Simulation summary

PBEsol predicts that a neutral indium antisite on the lutetium site in Ba₂InLuSe₅ (space group P2₁) (36-site supercell) has a calculated width of the largest electronic gap close to EF of 1.055 eV and a calculated E_LUMO − E_HOMO of 1.055 eV.
optPBE-vdW gives the (11-20) surface of KZnSb (space group P-6m2) (9.0 Å film) (remark: doubtful: it includes the strain energy of another functional's geometry) a surface energy σ of 0.47 J/m^2.
r2SCAN+rVV10 predicts that GeI₆Mn₂ (space group P3̄1m) (remark: not the ground state) has a formation energy per atom of -0.93 eV atom⁻¹.
PBEsol predicts that a molybdenum atom occupying a silicon lattice site in tetragonal FeSi₂ (sublattice concentration 1/16) has a DOS near EF (about ±0.4 eV) of 0.493 states/eV per atom.
TM predicts that Pd₂SbSr (space group Pnma) (remark: doubtful: it includes the strain energy of another functional's geometry) has a formation energy per atom of -0.76 eV atom⁻¹.
HSE06+D3(BJ) gives a cobalt atom occupying an indium lattice site (site 2 of 2) in epsilon-InSe (sublattice concentration 1/16) a calculated width of the largest electronic gap close to EF of 0.653 eV, a calculated E_LUMO − E_HOMO of 0.048 eV, a total magnetic moment per cell of 2 μB and a largest on-site spin moment of 2.429 μB. Measurements on undoped InSe (P-6m2) find a band gap of 1.31 eV (4 K, near-band-edge photoluminescence peak).
PBEsol gives Ba₃Cl₄EuH₄ (space group I4mm) a D_calc of 4.662 g/cm^3, an average distance from each atom to its closest neighbor of 2.701 Å, a lattice parameter along the a axis of 6.018 Å, a lattice parameter c of 13.96 Å, an average distance between Eu and its 4 nearest neighbours of 2.413 Å and an average distance between Ba and its 4 nearest neighbours of 2.622 Å.
OFR2 predicts that Au2Ag (space group Pnma) has a calculated band gap Eg of 0.00 eV.
r2SCAN+D3(BJ) predicts that an ultrathin sheet of I₂SSb₂Se (space group Pm) (2 ML) has a hole conductivity effective mass (directional harmonic mean) of 0.964 mₑ.
r²SCAN gives the (001) surface of AgZn4 (space group C2/m) (5.5 Å film) (remark: doubtful) a DOS near EF (about ±0.2 eV) of 0.327 states/eV per atom.
HSE06 gives the (101) AlMg₄Pt₅ surface (space group P4/mmm) (8.6 Å thin film) a vacuum work function of 4.05 eV.
PBEsol predicts that a thin film exposing the (100) face of Sb₃Sc₂Y (~8 Å slab cut parallel to {110} of the cubic parent structure, with Lu occupying the outermost Y sites) has a vacuum work function of 4.15 eV.
r²SCAN gives a neutral selenium monovacancy in CdFr₂Se₂ (space group Ibam) (relative to the pure elements, supercell of 30 atoms) a formation energy of 3.10 eV.
SG4 predicts that the (11-20) surface of Ta3VN4 (space group P-6m2) (4.3 Å film) has a surface energy σ of 3.45 J/m^2.
r²SCAN gives PtRh (space group I4₁/amd) a DOS near EF (about ±0.2 eV) of 1.647 states/eV per atom and an average vF of 3.907 10⁵ m/s.
PBEsol gives Ba₇Bi₂LaSe₄ (space group Pm) (two solute atoms near each other) a DOS near EF (about ±0.4 eV) of 0.724 states/eV per atom and a pair interaction energy (negative = attractive) of -0.103 eV.
PBEsol+DMFT predicts that a neutral lead monovacancy in FeO₆Pb₂Ta (space group Amm2) (30-site supercell) (remark: not the ground state) has a largest screened d-shell local moment in the paramagnetic phase of 4.613 μB and a largest instantaneous d-electron local moment of 4.654 μB.
WC predicts that the (001) surface of WPt2 (space group Cmcm) (4.5 Å film) (remark: doubtful: it includes the strain energy of another functional's geometry) has a surface energy σ of 2.40 J/m^2.
r2SCAN+rVV10 gives RuSn₂ (space group I4/mcm) a DOS near EF (about ±0.4 eV) of 0.619 states/eV per atom.
r²SCAN gives the (001) surface of Pt2NiCu3 (space group I41/amd) (5.5 Å film) (remark: doubtful: the cells may be in different spin or electronic states, so their differences needn't come from the stated change) a DOS near EF (about ±0.2 eV) of 0.713 states/eV per atom.
HSE06 predicts that LaNbOP (space group P4/nmm) has a calculated band gap Eg of 0.00 eV.
LDA gives the (110) GaRu₂V₂ surface (space group Cmcm) (5.9 Å thin film) a vacuum work function of 3.80 eV.
N12 gives a thin film exposing the (101̄1) face of O₂Si (roughly 14 Å in thickness, outermost O sites occupied by Se) an ionisation energy of 5.81 eV.
r²SCAN gives MnTiVW (space group F4̄3m) a lattice parameter along the a axis of 6.035 Å.